First-principles data

With DFT-PBEsol, we obtain for GaIn2N3 in I4/mmm (lattice parameters set to Sc2GaN3 values) a Debye temperature derived from elastic moduli of 605.2 K.
With DFT-PBE, we obtain for SSeTe2Zn4 in P3m1 a Debye temperature derived from elastic moduli of 244.4 K.
Calculations on AuIn2Sb3 in Imm2 with DFT-PBEsol yield a Debye temperature derived from elastic moduli of 103.4 K.
With PET-MAD-S 1.6 (machine-learned potential), we obtain for Al2As3GaIn3N3 in Cm a Debye temperature derived from elastic moduli of 353.6 K.
Calculations on Ag3Zn in Cmmm with DFT-PBE yield a Debye temperature derived from elastic moduli of 220.7 K.
Calculations on C2HfNb in P4/mmm with DFT (LDA) yield a Debye temperature derived from elastic moduli of 665.3 K.
With DFT-PBEsol, we obtain for AlCo in Pm-3m (on the lattice of TiCo) (remark: doubtful) a Debye temperature derived from elastic moduli of 538.4 K. Experiment gives unstrained AlCo (Pm-3m) a Debye temperature of 630 K (calorimetric, adiabatic low-temperature calorimetry).
With GFN1-xTB (tight binding), we obtain for AsIn3P2 in Pmm2 a Debye temperature derived from elastic moduli of 222.5 K.
With DFT-PBE, we obtain for Al3P2Sb in Imm2 (lattice parameters set to Ga3P2Sb values) a Debye temperature derived from elastic moduli of 412.4 K.
Calculations on CuTa in P4/mmm with DFT-r2SCAN yield a Debye temperature derived from elastic moduli of 276.6 K.
Calculations on ordered In0.75Al0.25N in Pm with GFN1-xTB (tight binding) yield a Debye temperature derived from elastic moduli of 317.9 K.
With DFT-PBE, we obtain for Mn3Pt in Pm-3m (remark: not the ground state) a Debye temperature derived from elastic moduli of 538.3 K.